MACE-MPA-0 (machine-learned potential) gives ZrHfGe2O8 (#82) a cell volume per atom of 10.7 Å^3/atom.
PET-OMat-S (machine-learned potential) predicts that V2NP (#166) has a cell volume per atom of 11.2 Å^3/atom.
GGA-PBE gives Ti2HfN3 (#71) a cell volume per atom of 10.4 Å^3/atom.
r²SCAN predicts that ZnLi3 (#225) has a cell volume per atom of 16.4 Å^3/atom.
r2SCAN+rVV10 gives Se (#221) a cell volume per atom of 22.0 Å^3/atom. As measured, Se (P21/c) has a volume of 30.28 Å³/atom (diffraction).
GGA-PBE gives V6O13 (#12) a cell volume per atom of 11.6 Å^3/atom. When V6O13 (C2/m) is measured, the volume is 11.49 Å³/atom (diffraction).
r²SCAN predicts that Al5CuMoTa (#123) (ε_biax = -3% in the (001) plane) has a cell volume per atom of 14.3 Å^3/atom.
SevenNet-l3i5 (machine-learned potential) gives SnZrCaPbO6 (#216) a cell volume per atom of 14.2 Å^3/atom.
DFT-LDA predicts that TiScN2 (#123) has a cell volume per atom of 9.9 Å^3/atom.
GGA-PBE predicts that full-Heusler Co2FeGe (at 2.5 gigapascals) has a cell volume per atom of 11.6 Å^3/atom.
PET-OMat-S (machine-learned potential) gives NiVRbO6 (#74) a cell volume per atom of 13.3 Å^3/atom.
GGA-PBEsol predicts that AlGaSbAs (#160) has a cell volume per atom of 25.7 Å^3/atom.
GGA-PBE gives SnHf2SiO8 (#119) a cell volume per atom of 12.3 Å^3/atom.
GGA-PBEsol predicts that CuMgO2 (#166) has a cell volume per atom of 9.3 Å^3/atom.
GGA-PBEsol gives RuCo2Si (#225) a cell volume per atom of 11.6 Å^3/atom.
DFT-LDA gives Sn2PdAu (#164) a cell volume per atom of 20.5 Å^3/atom.
GGA-PBE predicts that YCoGa4 (Cmcm) has a cell volume per atom of 17.2 Å^3/atom.
PET-OMat-S (machine-learned potential) gives TaReMoP3 (Amm2) a cell volume per atom of 14.8 Å^3/atom.
GGA-PBE gives MnVZr (#74) (+0.75% [010] uniaxial strain) a cell volume per atom of 15.5 Å^3/atom.
MACE-MPA-0 (machine-learned potential) predicts that SnGeSi10 (#8) (ε_biax = -2% in the (100) plane) has a cell volume per atom of 21.2 Å^3/atom.
GGA-PBEsol gives Sr2AlNbO6 (P4/mmm) a cell volume per atom of 12.0 Å^3/atom.
GGA-PBE predicts that VTaN2 (#156) (at 3 gigapascals) has a cell volume per atom of 11.8 Å^3/atom.
GGA-PBE gives hcp Hf (#194) (at 3 gigapascals) a cell volume per atom of 22.0 Å^3/atom. Measurements on Hf (P63/mmc) at ambient pressure find a volume of 22.38 Å³/atom (diffraction).
GGA-PBE predicts that Ta9Co2S6 (P-62m) (-0.75% biaxial strain in the (0001) plane) has a cell volume per atom of 17.9 Å^3/atom.
r²SCAN gives Sn2Co3Mn3 (#38) (remark: doubtful) a cell volume per atom of 15.0 Å^3/atom.
GGA-PBEsol predicts that cubic perovskite SrCoO3 (Pm-3m) (-1% biaxial strain in the (001) plane) has a cell volume per atom of 10.7 Å^3/atom. Measurements on unstrained SrCoO3 (Pm-3m) find a volume of 11.23 Å³/atom (diffraction).
rev-vdW-DF2 predicts that PbGeCO (#156) has a cell volume per atom of 16.3 Å^3/atom.
MACE-MPA-0+D3(BJ) (machine-learned potential) predicts that AlGa2ScO6 (#146) has a cell volume per atom of 9.9 Å^3/atom.
DFT-LDA gives SnCdO2 (#129) a cell volume per atom of 15.2 Å^3/atom.
r²SCAN gives half-Heusler BiNiLu a cell volume per atom of 21.5 Å^3/atom.
rigid-ion Morse (force field) gives β-TiLi2O3 (ε_biax = +2% in the (100) plane) a cell volume per atom of 9.3 Å^3/atom. Experiment gives unstrained TiLi2O3 (C2/c) a volume of 8.86 Å³/atom (diffraction).
rVV10 predicts that NbWS2Te2 (#156) has a cell volume per atom of 23.3 Å^3/atom.